Computed values

Crystal  Symmetry  Case  Method  Remark  Result  experimental value
A-type Lu2O3  P-3m1  -0.75% biaxial strain in the (0001) plane  PBE+D3  -  energy relative to the unstrained cell 1.270 meV/atom; mean in-plane stress, positive in tension -2.121 GPa  -
In2Ga3As5  R3m  +2% isotropic strain within the (0001) plane  PET-MAD-S 1.6 (machine-learned potential)  -  volume 26 Å³/atom  -
GeSiO4  Cmmm  -1.2% uniaxial strain along [001]  MACE-MPA-0 (machine-learned potential)  -  lowest optical phonon at the zone centre (negative if imaginary) 190.0 cm⁻¹  -
cobalt chloride  -  two-dimensional structure  HSE  -  largest spin moment on one atom 2.677 μB  -
SnSe2  -  sheet, +1.2% biaxial strain in its plane  SevenNet-l3i5 (machine-learned potential)  -  energy relative to the unstrained cell 2.126 meV/atom; mean in-plane stress, positive in tension 0.625 N/m  -
MnNi3F8  P2/m  biaxially strained by -2.4% in the (001) plane, cell otherwise fixed  LDA+U  -  largest spin moment on one atom 4.598 μB  -
TiTa2Al9  Fmmm  +0.5% biaxial strain in the (001) plane  r²SCAN  -  volume 16 Å³/atom  -
In2Ga2AlP5  R3m  -  GGA-PBEsol  -  computed smallest direct gap 0.870 eV  -
barium titanate  Amm2  -  GGA-PBEsol  -  energy of formation -3.2 eV/atom  BaTiO3 (P4mm): formation enthalpy -1659.8 kJ/mol (298 K)
CoTi  Pm-3m  constrained to the CoFe lattice  EAM (force field)  -  shear modulus (Hill average) 88.15 GPa; Young's modulus (Hill average) 243.9 GPa; elastic constant C11 382.5 GPa; elastic constant C12 332.0 GPa; elastic constant C44 189.4 GPa; Poisson's ratio (Hill average) 0.384  unstrained CoTi (Pm-3m): shear modulus 54 GPa, Young's modulus 143 GPa, C11 203 GPa (rectangular parallelepiped resonance), C12 129 GPa (rectangular parallelepiped resonance), C44 68 GPa (rectangular parallelepiped resonance)
LaSbN2I2  Pmm2  pressurized to 4 GPa  PBE+D3(BJ)  doubtful  density of states within about 0.2 eV of the Fermi level 0.209 states/eV per atom  -
wurtzite cadmium telluride  P63mc  relaxed from Cmc2_1  GGA-PBE  -  volume 36 Å³/atom  CdTe (F-43m): volume 34.01 Å³/atom (diffraction)
CrNbS4  P-6m2  -1.2% isotropic strain within the (0001) plane  rVV10  doubtful  volume 18 Å³/atom  -
MgZnSe2  P3m1  +1.6% isotropic strain within the (0001) plane  GGA-PBE  -  energy relative to the unstrained cell 3.467 meV/atom; mean in-plane stress, positive in tension 1.419 GPa  -
Mn5Si3-type pentaniobium trisilicide  -  -2% isotropic strain within the (11-20) plane  GGA-PBEsol  -  strain normal to the (11-20) plane 1.572 %  -
WVS2Se2  P3m1  constrained to the WMoS2Se2 lattice  vdW-DF2  -  net moment 0.1 μB/atom  -